Calculated properties

compound & symmetry & system & method & remark & result & observed \\
\hline
vacancy-ordered double perovskite Cs₂SnI₆(111) & - & d_slab = 7.0 Å & PBE0@PBE & - & theoretical bandgap 2.19 eV & - \\
Mg₂CdZnO₄ & #160 & Al-for-Zn substitution (Al_Zn), substituted fraction x = 1/4 & DFT-PBE & doubtful & M_tot per cell 0.111 μB; largest atomic spin magnetic moment 0.018 μB & - \\
m-ZrO₂ & - & neutral vacancy on the O sublattice (V_O) (4-fold site), oxygen-rich, 24 atoms/cell & DFT-PBE & - & defect formation enthalpy ΔH_f 6.00 eV & - \\
Al6N5P & P3m1 & neutral H interstitial, 36-atom cell & DFT-PBEsol & - & maximum host-atom displacement 0.560 Å & - \\
m-GaTe & - & - & r2SCAN+D3(BJ) & - & volume 30.4 Å3/atom & volume 29.94 Å³/atom (diffraction) \\
alpha-CsCl(110) & #221 & d_slab = 17.2 Å & PBE+D3(BJ) & - & theoretical minimum vertical band gap 4.496 eV & bulk CsCl (Pm-3m): band gap 8.3 eV \\
L10 NiCu & P4/mmm & (110) surface, 10.3 Å film & MEAM (force field) & - & surface formation energy 1.57 J/m2 & - \\
CsAsSe₂ & #14 & neutral vacancy on the Se sublattice (V_Se) (site 4 of 4), 32-atom simulation cell & DFT-PBEsol & - & average nearest-neighbor outward relaxation at the defect site -0.369 Å; maximum host-atom displacement 2.295 Å & - \\
CdInGaO4 & Imma & - & MACE-MPA-0+D3(BJ) (machine-learned potential) & - & G_H 45.47 GPa; Young's modulus (Voigt–Reuss–Hill average) 123.0 GPa; ΔH_mix relative to CdIn₂O₄ (Fd3̄m) and CdGa₂O₄ (Fd3̄m) 17.83 meV per atom & - \\
In₂GaAlSb₄(010) & #8 & d_slab = 9.1 Å & PBEsol0 & - & E_vac − E_VBM 5.37 eV & - \\
SiC(112̄0) & #156 & d_slab = 9.3 Å & non-SCC DFTB (tight binding) & - & surface formation energy 2.39 J/m2 & SiC (phase not stated): mean surface energy 2.8 J/m² (ceramic) \\
MoReS₄ & #8 & nanosheet, layer number N = 1 & optB88-vdW & - & cleavage energy 0.49 J/m2 & - \\
Cd₄Zn₂S₃Se₃ & #156 & Br-for-S substitution (Br_S) (next to 1 Cd and 3 Zn), substituted fraction x = 1/9 & DFT-r2SCAN & doubtful: the moment doesn't fit the electron count, so bands are partly filled on this k-mesh & M_tot per cell 0.556 μB; largest atomic spin magnetic moment 0.030 μB & - \\
PtAl & - & (110)-oriented film, thickness ≈ 13 Å & DFT-PBEsol & - & work function φ 4.84 eV & - \\
epsilon-Ti₂N(100) & #136 & d_slab = 5.0 Å & DFT-PBE & - & mean nearest-neighbor separation 2.022 Å; slab thickness d between the centres of the outermost atoms 3.743 Å; shortest interatomic distance 1.978 Å & - \\
galena (PbS) & - & (001) surface plane, d_slab = 5.9 Å & DFT-PBEsol & - & surface formation energy 0.17 J/m2 & - \\
Mn₃NiTe₄ & #10 & Sb-for-Te substitution (Sb_Te) (next to 5 Mn and 1 Ni), 12.5% Sb-doped & DFT-PBE & - & lattice parameter along the a axis 5.696 Å; unit-cell parameter b 4.093 Å; unit-cell parameter c 7.241 Å; ⟨d_NN⟩ (dopant site, 6-fold coordination) 2.752 Å; volume change per atom -1.565 % & - \\
CSi₇ & #38 & neutral vacancy on the Si sublattice (V_Si) (site 5 of 5), 32-atom simulation cell & DFT-r2SCAN & - & density of states N(E) averaged over approximately E_F ± 0.4 eV 0.161 states/eV per atom & - \\
TiHfCN & #160 & Zr-for-Hf substitution (Zr_Hf) (next to 6 N), 25% Zr-doped & DFT (LDA) & - & density of states N(E) averaged over approximately E_F ± 0.4 eV 0.281 states/eV per atom & - \\
GeSiO4 & P21 & - & DFT-PBE & - & formation energy from the elements -2.16 eV atom⁻¹ & - \\
MnNiAs₂O₆ & #160 & - & DFT-PBEsol & - & G_H 48.59 GPa; Young's modulus (Voigt–Reuss–Hill average) 126.4 GPa; elastic stiffness c11 206.6 GPa; elastic stiffness c12 97.08 GPa; elastic stiffness c13 59.14 GPa; elastic stiffness c33 138.7 GPa & - \\
PtNiGeSi & Pmc21 & - & DFT-PBEsol & - & formation energy from the elements -0.52 eV atom⁻¹ & - \\
zinc-blende CdTe & F-43m & Bi substituting for Te, 1 in 16 & PBE+D3 & doubtful & M_tot per cell 0.000 μB; largest atomic spin magnetic moment 0.000 μB & - \\
NaAlGe & P4/nmm & (100) surface, 6.2 Å film & DFT-PBE & - & density of states N(E) averaged over approximately E_F ± 0.2 eV 0.297 states/eV per atom & - \\